First-principles data

compound	symmetry	functional	result	experiment
NdAgO$_{2}$	R$\bar{3}$m	Boltzmann equation in the hybrid HSE06	relative coherence contribution to the lattice thermal conductivity at room temperature (BTE, HSE06) 0.83 %; ratio of the largest to the smallest principal lattice thermal conductivity at room temperature calculated with the HSE06 hybrid functional 1.37; lowest principal lattice thermal conductivity κ$_{lat}$ at room temperature with the HSE06 hybrid functional 13.45 W m-1 K-1; mean phonon Γ/ω (HSE06, 300 K) 1.6 %; average κ$_{L}$ at room temperature (HSE06, BTE) 15.11 W m-1 K-1	-
delafossite LaCuO$_{2}$	-	Boltzmann equation in the hybrid HSE06	relative coherence contribution to the lattice thermal conductivity at room temperature (BTE, HSE06) 0.81 %; κ$_{ph}$ anisotropy ratio (max/min, 300 K, HSE06-BTE) 1.69; phonon thermal conductivity κ$_{ph}$ in the direction where it is lowest, from the Boltzmann equation with HSE06 at room temperature 14.33 W m-1 K-1; mean phonon Γ/ω (HSE06, 300 K) 2.7 %; orientation-averaged phonon thermal conductivity at room temperature calculated with the HSE06 hybrid functional 17.65 W m-1 K-1	-
La$_{4}$O$_{4}$Se$_{2}$S	Amm2	Boltzmann equation in the hybrid HSE06	relative coherence contribution to the lattice thermal conductivity at room temperature (BTE, HSE06) 6.51 %; κ$_{ph}$ anisotropy ratio (max/min, 300 K, HSE06-BTE) 2.57; lowest principal lattice thermal conductivity κ$_{lat}$ at room temperature with the HSE06 hybrid functional 2.05 W m-1 K-1; mean relative phonon linewidth at room temperature (BTE, HSE06) 2.21 %; average κ$_{L}$ at room temperature (HSE06, BTE) 3.74 W m-1 K-1	-
β-magnesium molybdate	-	Boltzmann equation in the hybrid HSE06	relative coherence contribution to the lattice thermal conductivity at room temperature (BTE, HSE06) 20.89 %; κ$_{ph}$ anisotropy ratio (max/min, 300 K, HSE06-BTE) 1.24; lowest principal lattice thermal conductivity κ$_{lat}$ at room temperature with the HSE06 hybrid functional 2.12 W m-1 K-1; mean relative phonon linewidth at room temperature (BTE, HSE06) 3.71 %; average κ$_{L}$ at room temperature (HSE06, BTE) 2.36 W m-1 K-1	-
AgSnON	Pmc2$_{1}$	Boltzmann equation in the hybrid HSE06	relative coherence contribution to the lattice thermal conductivity at room temperature (BTE, HSE06) 2.00 %; κ$_{ph}$ anisotropy ratio (max/min, 300 K, HSE06-BTE) 1.78; phonon thermal conductivity κ$_{ph}$ in the direction where it is lowest, from the Boltzmann equation with HSE06 at room temperature 4.88 W m-1 K-1; mean relative phonon linewidth at room temperature (BTE, HSE06) 2.17 %; orientation-averaged phonon thermal conductivity at room temperature calculated with the HSE06 hybrid functional 7.2 W m-1 K-1	-
CuIn2AsTe2	I-4m2	Boltzmann equation in the hybrid HSE06	relative coherence contribution to the lattice thermal conductivity at room temperature (BTE, HSE06) 0.83 %; κ$_{ph}$ anisotropy ratio (max/min, 300 K, HSE06-BTE) 1.53; phonon thermal conductivity κ$_{ph}$ in the direction where it is lowest, from the Boltzmann equation with HSE06 at room temperature 5.93 W m-1 K-1; mean relative phonon linewidth at room temperature (BTE, HSE06) 1.36 %; orientation-averaged phonon thermal conductivity at room temperature calculated with the HSE06 hybrid functional 8.04 W m-1 K-1	-
AgHg2AlTe4	I-42m	Boltzmann equation in the hybrid HSE06	relative coherence contribution to the lattice thermal conductivity at room temperature (BTE, HSE06) 6.19 %; κ$_{ph}$ anisotropy ratio (max/min, 300 K, HSE06-BTE) 1.11; phonon thermal conductivity κ$_{ph}$ in the direction where it is lowest, from the Boltzmann equation with HSE06 at room temperature 1.12 W m-1 K-1; mean relative phonon linewidth at room temperature (BTE, HSE06) 5.01 %; orientation-averaged phonon thermal conductivity at room temperature calculated with the HSE06 hybrid functional 1.21 W m-1 K-1	-
GeSi$_{7}$	P$\bar{4}$3m	Boltzmann equation in the hybrid HSE06	relative coherence contribution to the lattice thermal conductivity at room temperature (BTE, HSE06) 0.34 %; κ$_{ph}$ anisotropy ratio (max/min, 300 K, HSE06-BTE) 1.00; phonon thermal conductivity κ$_{ph}$ in the direction where it is lowest, from the Boltzmann equation with HSE06 at room temperature 70.88 W m-1 K-1; mean relative phonon linewidth at room temperature (BTE, HSE06) 0.30 %; orientation-averaged phonon thermal conductivity at room temperature calculated with the HSE06 hybrid functional 70.88 W m-1 K-1	-
ZnO (zinc(II) oxide)	F$\bar{4}$3m	Boltzmann equation in the hybrid HSE06	relative coherence contribution to the lattice thermal conductivity at room temperature (BTE, HSE06) 0.66 %; κ$_{ph}$ anisotropy ratio (max/min, 300 K, HSE06-BTE) 1.00; phonon thermal conductivity κ$_{ph}$ in the direction where it is lowest, from the Boltzmann equation with HSE06 at room temperature 59.58 W m-1 K-1; mean relative phonon linewidth at room temperature (BTE, HSE06) 0.82 %; orientation-averaged phonon thermal conductivity at room temperature calculated with the HSE06 hybrid functional 59.6 W m-1 K-1	ZnO (wurtzite, P63mc): thermal conductivity = 0.54 W/(cm K), or 54 W/(m K) (300 K)
Suzuki-type Na$_{6}$MgCl$_{8}$	-	Boltzmann equation in the hybrid HSE06	relative coherence contribution to the lattice thermal conductivity at room temperature (BTE, HSE06) 31.31 %; κ$_{ph}$ anisotropy ratio (max/min, 300 K, HSE06-BTE) 1.00; phonon thermal conductivity κ$_{ph}$ in the direction where it is lowest, from the Boltzmann equation with HSE06 at room temperature 1.22 W m-1 K-1; mean relative phonon linewidth at room temperature (BTE, HSE06) 5.69 %; orientation-averaged phonon thermal conductivity at room temperature calculated with the HSE06 hybrid functional 1.22 W m-1 K-1	-
Ti3O3N2	Cmcm	Boltzmann equation in the hybrid HSE06	relative coherence contribution to the lattice thermal conductivity at room temperature (BTE, HSE06) 6.38 %; κ$_{ph}$ anisotropy ratio (max/min, 300 K, HSE06-BTE) 1.22; phonon thermal conductivity κ$_{ph}$ in the direction where it is lowest, from the Boltzmann equation with HSE06 at room temperature 9.10 W m-1 K-1; mean relative phonon linewidth at room temperature (BTE, HSE06) 2.78 %; average κ$_{L}$ at room temperature (HSE06, BTE) 10.34 W m-1 K-1; directionally averaged HSE06 κ$_{L}$ at room temperature with 20 nm grains 4.01 W m-1 K-1	-
RbPt$_{2}$Se$_{3}$	R$\bar{3}$m	Boltzmann equation in the hybrid HSE06	relative coherence contribution to the lattice thermal conductivity at room temperature (BTE, HSE06) 5.74 %; κ$_{ph}$ anisotropy ratio (max/min, 300 K, HSE06-BTE) 8.46; phonon thermal conductivity κ$_{ph}$ in the direction where it is lowest, from the Boltzmann equation with HSE06 at room temperature 0.35 W m-1 K-1; mean relative phonon linewidth at room temperature (BTE, HSE06) 1.16 %; orientation-averaged phonon thermal conductivity at room temperature calculated with the HSE06 hybrid functional 2.11 W m-1 K-1	-
M'-YTaO4	P2/c	Boltzmann equation in the hybrid HSE06	relative coherence contribution to the lattice thermal conductivity at room temperature (BTE, HSE06) 6.05 %; κ$_{ph}$ anisotropy ratio (max/min, 300 K, HSE06-BTE) 1.81; phonon thermal conductivity κ$_{ph}$ in the direction where it is lowest, from the Boltzmann equation with HSE06 at room temperature 3.88 W m-1 K-1; mean relative phonon linewidth at room temperature (BTE, HSE06) 2.00 %; orientation-averaged phonon thermal conductivity at room temperature calculated with the HSE06 hybrid functional 5.73 W m-1 K-1	-
Y$_{3}$TaO$_{7}$	C222$_{1}$	Boltzmann equation in the hybrid HSE06	relative coherence contribution to the lattice thermal conductivity at room temperature (BTE, HSE06) 22.43 %; κ$_{ph}$ anisotropy ratio (max/min, 300 K, HSE06-BTE) 1.47; phonon thermal conductivity κ$_{ph}$ in the direction where it is lowest, from the Boltzmann equation with HSE06 at room temperature 2.46 W m-1 K-1; mean relative phonon linewidth at room temperature (BTE, HSE06) 3.66 %; orientation-averaged phonon thermal conductivity at room temperature calculated with the HSE06 hybrid functional 2.88 W m-1 K-1	-
γ-tin(IV) nitride	-	Boltzmann equation in the hybrid HSE06	relative coherence contribution to the lattice thermal conductivity at room temperature (BTE, HSE06) 1.53 %; κ$_{ph}$ anisotropy ratio (max/min, 300 K, HSE06-BTE) 1.00; phonon thermal conductivity κ$_{ph}$ in the direction where it is lowest, from the Boltzmann equation with HSE06 at room temperature 45.16 W m-1 K-1; mean relative phonon linewidth at room temperature (BTE, HSE06) 0.72 %; orientation-averaged phonon thermal conductivity at room temperature calculated with the HSE06 hybrid functional 45.16 W m-1 K-1	-
CaBeSe$_{2}$	Fdd2	Boltzmann equation in the hybrid HSE06	relative coherence contribution to the lattice thermal conductivity at room temperature (BTE, HSE06) 6.82 %; κ$_{ph}$ anisotropy ratio (max/min, 300 K, HSE06-BTE) 1.50; phonon thermal conductivity κ$_{ph}$ in the direction where it is lowest, from the Boltzmann equation with HSE06 at room temperature 2.43 W m-1 K-1; mean relative phonon linewidth at room temperature (BTE, HSE06) 1.79 %; average κ$_{L}$ at room temperature (HSE06, BTE) 2.97 W m-1 K-1; directionally averaged HSE06 κ$_{L}$ at room temperature with 20 nm grains 1.65 W m-1 K-1	-
columbite-(Mn) (manganese niobate)	-	Boltzmann equation in the hybrid HSE06	relative coherence contribution to the lattice thermal conductivity at room temperature (BTE, HSE06) 14.00 %; mean relative phonon linewidth at room temperature (BTE, HSE06) 2.20 %	-
cubic perovskite KUO$_{3}$	-	Boltzmann equation in the hybrid HSE06	relative coherence contribution to the lattice thermal conductivity at room temperature (BTE, HSE06) 5.54 %; mean relative phonon linewidth at room temperature (BTE, HSE06) 3.49 %	-
MgHg4Te5	I-4m2	Boltzmann equation in the hybrid HSE06	relative coherence contribution to the lattice thermal conductivity at room temperature (BTE, HSE06) 7.61 %; mean relative phonon linewidth at room temperature (BTE, HSE06) 4.68 %	-
Mg$_{2}$OS	Pmmn	Boltzmann equation in the hybrid HSE06	relative coherence contribution to the lattice thermal conductivity at room temperature (BTE, HSE06) 5.07 %; κ$_{ph}$ anisotropy ratio (max/min, 300 K, HSE06-BTE) 1.89; phonon thermal conductivity κ$_{ph}$ in the direction where it is lowest, from the Boltzmann equation with HSE06 at room temperature 5.87 W m-1 K-1; mean phonon Γ/ω (HSE06, 300 K) 1.9 %; orientation-averaged phonon thermal conductivity at room temperature calculated with the HSE06 hybrid functional 8.18 W m-1 K-1	-
Y$_{2}$GeO$_{5}$ (yttrium oxyorthogermanate)	C2/c	Boltzmann equation in the hybrid HSE06	relative coherence contribution to the lattice thermal conductivity at room temperature (BTE, HSE06) 17.32 %; κ$_{ph}$ anisotropy ratio (max/min, 300 K, HSE06-BTE) 1.28; phonon thermal conductivity κ$_{ph}$ in the direction where it is lowest, from the Boltzmann equation with HSE06 at room temperature 2.70 W m-1 K-1; mean relative phonon linewidth at room temperature (BTE, HSE06) 2.23 %; orientation-averaged phonon thermal conductivity at room temperature calculated with the HSE06 hybrid functional 3.15 W m-1 K-1	-
PrInO$_{3}$ (praseodymium indate)	Pnma	Boltzmann equation in the hybrid HSE06	relative coherence contribution to the lattice thermal conductivity at room temperature (BTE, HSE06) 14.47 %; κ$_{ph}$ anisotropy ratio (max/min, 300 K, HSE06-BTE) 1.08; phonon thermal conductivity κ$_{ph}$ in the direction where it is lowest, from the Boltzmann equation with HSE06 at room temperature 3.30 W m-1 K-1; mean relative phonon linewidth at room temperature (BTE, HSE06) 3.84 %; average κ$_{L}$ at room temperature (HSE06, BTE) 3.46 W m-1 K-1; directionally averaged HSE06 κ$_{L}$ at room temperature with 20 nm grains 1.83 W m-1 K-1	-
Zn2SnSiN4	Pmn21	Boltzmann equation in the hybrid HSE06	relative coherence contribution to the lattice thermal conductivity at room temperature (BTE, HSE06) 0.38 %; κ$_{ph}$ anisotropy ratio (max/min, 300 K, HSE06-BTE) 1.26; phonon thermal conductivity κ$_{ph}$ in the direction where it is lowest, from the Boltzmann equation with HSE06 at room temperature 34.57 W m-1 K-1; mean relative phonon linewidth at room temperature (BTE, HSE06) 0.68 %; orientation-averaged phonon thermal conductivity at room temperature calculated with the HSE06 hybrid functional 40.0 W m-1 K-1	-
ZrSnO$_{4}$	Cmmm	Boltzmann equation in the hybrid HSE06	relative coherence contribution to the lattice thermal conductivity at room temperature (BTE, HSE06) 0.99 %; ratio of the largest to the smallest principal lattice thermal conductivity at room temperature calculated with the HSE06 hybrid functional 1.62; lowest principal lattice thermal conductivity κ$_{lat}$ at room temperature with the HSE06 hybrid functional 24.84 W m-1 K-1; mean phonon Γ/ω (HSE06, 300 K) 1.3 %; average κ$_{L}$ at room temperature (HSE06, BTE) 30.45 W m-1 K-1	-
monoclinic aluminium niobate	C2/m	Boltzmann equation in the hybrid HSE06	relative coherence contribution to the lattice thermal conductivity at room temperature (BTE, HSE06) 2.37 %; κ$_{ph}$ anisotropy ratio (max/min, 300 K, HSE06-BTE) 1.45; phonon thermal conductivity κ$_{ph}$ in the direction where it is lowest, from the Boltzmann equation with HSE06 at room temperature 15.04 W m-1 K-1; mean relative phonon linewidth at room temperature (BTE, HSE06) 1.32 %; orientation-averaged phonon thermal conductivity at room temperature calculated with the HSE06 hybrid functional 17.39 W m-1 K-1	thermal conductivity = 2 W/(m K) (polycrystal, 90.6% dense, 298 K, laser flash with DSC heat capacity)
ferroelectric LiTaO3	R3c	Boltzmann equation in the hybrid HSE06	relative coherence contribution to the lattice thermal conductivity at room temperature (BTE, HSE06) 7.24 %; κ$_{ph}$ anisotropy ratio (max/min, 300 K, HSE06-BTE) 1.37; lowest principal lattice thermal conductivity κ$_{lat}$ at room temperature with the HSE06 hybrid functional 5.31 W m-1 K-1; mean relative phonon linewidth at room temperature (BTE, HSE06) 3.09 %; average κ$_{L}$ at room temperature (HSE06, BTE) 5.97 W m-1 K-1	thermal conductivity = 4.2 W/(m K) (single crystal)
Zr$_{3}$O$_{3}$N$_{2}$	Cmcm	Boltzmann equation in the hybrid HSE06	relative coherence contribution to the lattice thermal conductivity at room temperature (BTE, HSE06) 3.00 %; κ$_{ph}$ anisotropy ratio (max/min, 300 K, HSE06-BTE) 1.40; lowest principal lattice thermal conductivity κ$_{lat}$ at room temperature with the HSE06 hybrid functional 12.8 W m-1 K-1; mean relative phonon linewidth at room temperature (BTE, HSE06) 1.60 %; average κ$_{L}$ at room temperature (HSE06, BTE) 15.68 W m-1 K-1	-
Lu$_{2}$S$_{3}$ (lutetium(III) sulfide)	R$\bar{3}$c	Boltzmann equation in the hybrid HSE06	relative coherence contribution to the lattice thermal conductivity at room temperature (BTE, HSE06) 2.02 %; κ$_{ph}$ anisotropy ratio (max/min, 300 K, HSE06-BTE) 1.25; lowest principal lattice thermal conductivity κ$_{lat}$ at room temperature with the HSE06 hybrid functional 5.84 W m-1 K-1; mean relative phonon linewidth at room temperature (BTE, HSE06) 1.76 %; average κ$_{L}$ at room temperature (HSE06, BTE) 6.33 W m-1 K-1	-
MgBeSi$_{2}$P$_{4}$	I$\bar{4}$	Boltzmann equation in the hybrid HSE06	relative coherence contribution to the lattice thermal conductivity at room temperature (BTE, HSE06) 0.23 %; ratio of the largest to the smallest principal lattice thermal conductivity at room temperature calculated with the HSE06 hybrid functional 1.03; lowest principal lattice thermal conductivity κ$_{lat}$ at room temperature with the HSE06 hybrid functional 37.58 W m-1 K-1; mean phonon Γ/ω (HSE06, 300 K) 0.4 %; average κ$_{L}$ at room temperature (HSE06, BTE) 37.96 W m-1 K-1	-
HfNF	P2$_{1}$/c	Boltzmann equation in the hybrid HSE06	relative coherence contribution to the lattice thermal conductivity at room temperature (BTE, HSE06) 10.52 %; κ$_{ph}$ anisotropy ratio (max/min, 300 K, HSE06-BTE) 2.63; phonon thermal conductivity κ$_{ph}$ in the direction where it is lowest, from the Boltzmann equation with HSE06 at room temperature 2.42 W m-1 K-1; mean relative phonon linewidth at room temperature (BTE, HSE06) 3.44 %; orientation-averaged phonon thermal conductivity at room temperature calculated with the HSE06 hybrid functional 4.62 W m-1 K-1	-
monoclinic Cu2SiS3	Cc	Boltzmann equation in the hybrid HSE06	relative coherence contribution to the lattice thermal conductivity at room temperature (BTE, HSE06) 6.26 %; κ$_{ph}$ anisotropy ratio (max/min, 300 K, HSE06-BTE) 1.34; phonon thermal conductivity κ$_{ph}$ in the direction where it is lowest, from the Boltzmann equation with HSE06 at room temperature 2.47 W m-1 K-1; mean relative phonon linewidth at room temperature (BTE, HSE06) 4.79 %; orientation-averaged phonon thermal conductivity at room temperature calculated with the HSE06 hybrid functional 2.77 W m-1 K-1	thermal conductivity = 1.2 W/(m K) (low-temperature allotrope, polycrystal, 298 K)
chalcopyrite lithium aluminum telluride	-	Boltzmann equation in the hybrid HSE06	relative coherence contribution to the lattice thermal conductivity at room temperature (BTE, HSE06) 1.27 %; κ$_{ph}$ anisotropy ratio (max/min, 300 K, HSE06-BTE) 1.32; phonon thermal conductivity κ$_{ph}$ in the direction where it is lowest, from the Boltzmann equation with HSE06 at room temperature 6.61 W m-1 K-1; mean relative phonon linewidth at room temperature (BTE, HSE06) 1.22 %; average κ$_{L}$ at room temperature (HSE06, BTE) 7.32 W m-1 K-1; directionally averaged HSE06 κ$_{L}$ at room temperature with 20 nm grains 1.69 W m-1 K-1	-